First-principles data

At the SCAN+rVV10 level, La1 Mo1 O6 Ra2 in Fm-3m (under biaxial strain of -1% in the (001) plane) shows a N(E) within ~0.2 eV of EF of 0.393 states/eV per atom, a strain energy of 3.309 meV atom⁻¹ and an avg. in-plane stress (+ = tension) of -3.123 GPa.

According to PBEsol, Br1 Cl5 Lu1 Na3 in P1 has a ΔHf of -2.0 eV atom⁻¹.

At the GFN1-xTB (tight binding) level, 2H-NbS2 in P63/mmc (+1.2% biaxial strain in the (0001) plane) (remark: doubtful: it relaxed to a cell whose proportions differ from the given one's by over 8%) shows a lowest zone-center optical phonon frequency (negative if imaginary) of -35.64 cm-1.

According to LDA, D022 TaNi3 in I4/mmm (-3.6% biaxial strain in the (001) plane) has a V/N of 11 Å³/atom. Experiment gives unstrained TaNi3 (I4/mmm) a volume of 12.26 Å³/atom (diffraction).

At the r²SCAN level, In1 N3 Sc2 in P2_1/m shows a V/N of 12 Å³/atom.

According to rev-vdW-DF2, Ti2Hf3WC3 in P3m1 has a N(E) within ~0.2 eV of EF of 0.760 states/eV per atom.

At the HSE06 level, Ni1 V1 in Cmmm (remark: doubtful: it relaxed to a cell whose proportions differ from the given one's by over 8%) shows a ΔHf of 0.0 eV atom⁻¹.

At the rMS-RPBEl level, Sc2Ru3Sn in C2/m shows a N(E) within ~0.4 eV of EF of 0.770 states/eV per atom.

At the PBEsol level, Pd3 Ti2 Zn6 Zr1 in Imm2 shows a K0 of 143 GPa.

According to HSE06, O8 P2 Sr1 Ti1 in C2/m has a theoretical band gap of 4.3 eV. As measured, O8 P2 Sr1 Ti1 (phase not stated) has an optical gap of 3.6 eV (UV absorption edge, UV-Vis absorption).

According to PBEsol, Au1 Cs1 Mg1 Te2 in Cmme has a V/N of 34 Å³/atom.

At the HSE06 level, stannite Cu2ZnGeTe4 (+0.75% [100] uniaxial strain) shows a theoretical minimum direct band gap of 0.559 eV, a strain energy of 0.190 meV atom⁻¹ and a uniaxial stress (tension positive) of 0.363 GPa.

According to r²SCAN, B2 CoAl has a cell parameter a of 2.823 angstrom, a density of 6.340 g/cm³, a ⟨dNN⟩ of 2.445 angstrom and an average distance d_avg from Al to the 8 nearest atoms of 2.445 angstrom. As measured, it has a = 2.857 Å (CsCl type) and a density of 6.14 g/cm³ (B2, from lattice parameters).

According to PET-OMat-S (machine-learned potential), Be1 O1 in F-43m has a V/N of 7 Å³/atom. Experimentally, Be1 O1 (P63mc) has a volume of 6.90 Å³/atom (diffraction).

At the r2SCAN+rVV10 level, tiemannite (HgSe) shows a V/N of 29 Å³/atom. When it is measured, the volume is 27.98 Å³/atom (diffraction).

At the r²SCAN level, Lu1 Mg2 Nb1 O6 in R3 shows a V/N of 11 Å³/atom.

At the MS-PBEl level, L21 ScCu2In (ε_biax = +2% in the (001) plane, all other strains zero) shows a N(E) within ~0.2 eV of EF of 0.372 states/eV per atom, a mean magnitude of the group velocity on the Fermi surface of 6.210 10⁵ m/s, a strain energy of 5.750 meV atom⁻¹ and an avg. in-plane stress (+ = tension) of 4.102 GPa.

At the r²SCAN level, MgSnBi2 in I-42d shows a V/N of 38 Å³/atom.

At the r²SCAN level, Li3H3As2 in Pm (remark: without LO-TO splitting) shows a highest Γ-point phonon frequency of 2144 cm-1.

At the HSE06 level, O8 Sb2 Sr3 in R-3m shows a theoretical band gap of 4.5 eV.

According to PBEsol, O4 Pt1 S1 in I-4 (remark: doubtful) has a harmonic average of the effective mass of holes over crystal directions of 2.451 m0.

At the r2SCAN+SOC level, Cu2 La1 Mg1 in Fm-3m (under biaxial strain of +3.6% in the (111) plane) shows a N(E) within ~0.2 eV of EF of 0.708 states/eV per atom, a mean magnitude of the group velocity on the Fermi surface of 4.228 10⁵ m/s and an avg. in-plane stress (+ = tension) of 2.647 GPa.

At the SevenNet-0 (machine-learned potential) level, SnSiO4 in I-4 shows a V/N of 19 Å³/atom.

According to PBEsol, Hf2 N4 V1 Zr1 in P-6m2 (lattice parameters set to Hf2ZrTiN4 values) has a phonon-induced electrical resistivity parallel to the basal plane at 300 K of 142.4 μΩ cm, a phonon-limited resistivity along the c axis at 300 K of 50.96 μΩ cm, an electron-phonon coupling constant λ of 1.093 and a 300 K electron mean free path of 1.641 nm.